PET-OMat-S (machine-learned potential) gives SnPtTe4 (space group C2/m) (remark: doubtful: it relaxed to a cell whose proportions differ from the given one's by over 8%) a volume of 30.2 Å³/atom.

HSE06@PBE gives chalcopyrite silver gallium selenide(110) surface (film thickness 6.3 Å) a calculated band gap of 2.22 eV. In the lab, bulk AgGaSe2 (I-42d) shows a band gap of 1.7 eV (optical absorption edge).

DFT (LDA) predicts that Al$_2$Ni(100) surface (space group C2/m) (film thickness 6.3 Å) has a calculated band gap of 0.00 eV.

DFT-r2SCAN gives a neutral P-on-Ti antisite in a sheet of TiPBr (36-atom cell) a net spin moment of the cell of 1 μB and a largest spin moment on one atom of 0.087 μB.